rock-salt NaF, Co replacing Na, 1 in every 16 substituted by revTPSS → calculated max. energy gap near E$_F$ 4.942 eV, calculated E$_{LUMO}$ − E$_{HOMO}$ 0.028 eV; vs measured: undoped NaF (Fm-3m): band gap 11.5 eV
AgInSTe in #160 by PBEsol → lattice constant a 3.961 Å, c 19.93 Å, density 7.036 g cm⁻³, mean NN distance 2.758 Å, shortest nearest-neighbor distance 2.706 Å
HfSnO$_4$ in #115, $\mathrm{Ta_{Sn}}$ center, on 1 of 4 sublattice sites by r2SCAN (remark: doubtful) → net spin magnetic moment per cell 0.003 μ_B, largest on-site spin moment 0.003 μ_B
Co, (111)-oriented slab, film thickness ~8 Å by r2SCAN → DOS within ~0.2 eV of E$_F$ 0.703 states/eV per atom, spin polarization ratio near the Fermi energy -64.60 %, largest on-site spin moment 1.957 μ_B
LaB$_5$C in #99 by PBE → total density of states (TDOS) at E$_F$ 0.208 states/eV per atom, arithmetic mean of the Voigt and Reuss shear moduli 131.5 GPa, Young's modulus E in the Hill approximation 320.3 GPa, C$_{11}$ 455.1 GPa, C$_{12}$ 44.26 GPa, C$_{13}$ 44.02 GPa
GeSi$_3$O$_8$ in #12, $\mathrm{N_{O}}$ center (site 1 of 3), dopant: N, 12.5% by PBE+D3(BJ) → net spin magnetic moment per cell 1 μ_B, largest on-site spin moment 0.289 μ_B
FeAg$_3$ in #221 by PBEsol (remark: not the ground state) → bulk elastic modulus 123 GPa
Al$_2$GaF$_9$ in #164 by AM05 (remark: doubtful: the cell and its end members may not have kept one structure) → ΔH$_{mix}$ relative to AlF$_3$ (Pm$\bar{3}$m) and GaF$_3$ (Pm$\bar{3}$m) 4.490 meV atom⁻¹